crystal & symmetry & method & remark & highest Γ-point phonon frequency [cm^-1] & observed \\
\hline
calcium lead oxide CaPbO2 & C2/c, #15 & DFT-r2SCAN & without LO-TO splitting & 384 & - \\
actinium scandium oxide AcScO3 & R3m, #160 & r²SCAN+rVV10 & without LO-TO splitting & 613 & - \\
rubidium potassium thallium chloride Rb4K6Tl5Cl15 & C2/m, #12 & r²SCAN+rVV10 & without LO-TO splitting & 180 & - \\
CdTl2SiTe4 & I-42m, #121 & r²SCAN+rVV10 & without LO-TO splitting & 336 & - \\
Nb2Rb2OSe5 & P21, #4 & r²SCAN+rVV10 & without LO-TO splitting & 602 & - \\
lithium strontium nitride LiSrN & Pnma, #62 & DFT-r2SCAN & without LO-TO splitting & 590 & - \\
anti-K2NiF4-type Ca4P2O & - & r²SCAN+rVV10 & without LO-TO splitting & 471 & - \\
marcasite-type iron diselenide & Pnnm, #58 & DFT-r2SCAN & without LO-TO splitting & 317 & - \\
NbO3CN & Pc, #7 & DFT-r2SCAN & without LO-TO splitting & 2278 & - \\
thallium palladium chloride Tl2PdCl4 & P4/mmm, #123 & r²SCAN+rVV10 & without LO-TO splitting & 317 & highest zone-centre phonon 325.5 cm⁻¹ (powder, far-infrared absorption) \\
half-Heusler RuVSb & - & DFT-r2SCAN & without LO-TO splitting & 239 & - \\
ZrNI (zirconium nitride iodide) & P21/c, #14 & r²SCAN+rVV10 & without LO-TO splitting & 648 & - \\
Be4O13S3 & F-43c, #219 & r²SCAN+rVV10 & without LO-TO splitting & 1276 & - \\
Pb5I2F8 & R3m, #160 & r²SCAN+rVV10 & without LO-TO splitting & 387 & - \\
La2MgTiO6 (lanthanum magnesium titanate) & Pmma, #51 & DFT-r2SCAN & without LO-TO splitting & 738 & La2MgTiO6 (P21/c): highest zone-centre phonon 722.2 cm⁻¹ (powder, Raman) \\
CuScAsBr & P-3m1, #164 & DFT-r2SCAN & without LO-TO splitting & 288 & - \\